{"compound": "TiVP2Te6", "space_group": "C2, #5", "system": "freestanding sheet, layer number N = 1", "method": "LDA", "magnetic moment [μB/atom]": 0.29}
{"compound": "ScInO3", "space_group": "R3c", "method": "PBE", "lattice constant a [Å]": 5.467, "lattice constant c [Å]": 14.64, "density [g/cm³]": 5.464, "mean distance to the nearest neighbour [Å]": 2.095, "mean distance from In to its 6 nearest neighbours [Å]": 2.226}
{"compound": "SiGe", "space_group": "P1, #1", "method": "MACE-MPA-0 (machine-learned potential)", "volume [Å³/atom]": 19.7}
{"compound": "YTaO4", "space_group": "P21, #4", "method": "PBE", "formation energy [eV/atom]": -3.18, "measured": "YTaO4 (M' monoclinic, P2/c): formation enthalpy = -2067 kJ/mol (powder, 298 K, oxide melt solution calorimetry with literature oxide enthalpies)"}
{"compound": "K4AgAuBi2", "space_group": "C2/m, #12", "method": "PBE", "mean distance from Ag to its 2 nearest neighbours [Å]": 2.808, "mean distance from Au to its 2 nearest neighbours [Å]": 2.792}
{"compound": "VPt2Se6", "space_group": "C2/m", "method": "PBE+D3(BJ)", "lattice constant a [Å]": 19.06, "lattice constant b [Å]": 3.658, "lattice constant c [Å]": 5.164, "density [g/cm³]": 8.440, "mean distance to the nearest neighbour [Å]": 2.516, "β of the conventional cell [°]": 90.30}
{"compound": "monoclinic Li2SO4 (001)", "system": "thickness t = 8.0 Å", "method": "LDA", "electron affinity [eV]": 1.59}
{"compound": "ZrTiS2Se2", "space_group": "P-3m1", "system": "P substituting for Se, 25% P", "method": "r²SCAN", "density of states within about 0.4 eV of the Fermi level [states/eV per atom]": 0.246}
{"compound": "GaScO3", "space_group": "C2/m", "system": "(100) surface, 19.0 Å film", "method": "PBE", "electron affinity [eV]": 3.04}
{"compound": "Zn2TiO4", "space_group": "P4322, #95", "system": "neutral titanium vacancy, cell size N_atoms = 28", "method": "PBEsol", "computed widest gap near the Fermi level [eV]": 2.013, "computed gap between filled and empty levels [eV]": 0.000, "measured": "undoped Zn2TiO4 (cubic inverse spinel, Fd-3m): optical gap = 3.56 eV (direct Tauc plot, phase assigned within multiphase powder, diffuse reflectance Tauc plot)"}
{"compound": "tetra-auricupride (AuCu)", "method": "RPBE", "density of states within about 0.2 eV of the Fermi level [states/eV per atom]": 0.265, "mean Fermi velocity [10⁵ m/s]": 13.24}
{"compound": "MgGeP2", "space_group": "Pna21", "system": "(010) surface, 12.2 Å film", "method": "PBE", "computed smallest direct gap [eV]": 1.615, "measured": "bulk MgGeP2 (sphalerite, F-43m): band gap = 2.0 eV"}